Simulation summary

compound & space group & theory & remark & result & measured \\
\hline
ZrW2O7 & P21 & r²SCAN+rVV10 & - & volume 11.8 Å³ per atom & - \\
ScTiSbO$_{6}$ & P4$_{2}$nm, tetragonal & r²SCAN+rVV10 & - & density 5.09 g/cm³; energy above competing phases 12 meV/atom; cohesive energy 6.09 eV/atom & - \\
Fe$_{3}$Co$_{3}$Si$_{2}$ & R3m, rhombohedral & DFT-r2SCAN & - & formation energy -0.38 eV per atom & - \\
CrSeI & Pmmn, orthorhombic & r²SCAN+rVV10 & the magnetic order is undecided & largest atomic moment 2.94 μB; magnetisation 0.43 T; lead of parallel spins over the best other order 0.0 meV per magnetic atom & - \\
As$_{2}$Te$_{3}$ & P3$_{1}$, trigonal & r²SCAN+rVV10 & - & bulk modulus 20 GPa & As2Te3 (C2/m): bulk modulus = 24 GPa (powder, high-pressure X-ray diffraction) \\
Ca$_{4}$Pd$_{3}$RhF$_{16}$ & P-1, triclinic & PBE0 & - & largest atomic moment 0.52 μB; magnetisation 0.00 T & - \\
InAlSnO$_{4}$ & P2$_{1}$/m, monoclinic & r²SCAN+rVV10 & - & volume 13.0 Å³ per atom & - \\
NiSnO3 & R-3 & r²SCAN+U+rVV10 & - & theoretical band gap 2.40 eV & - \\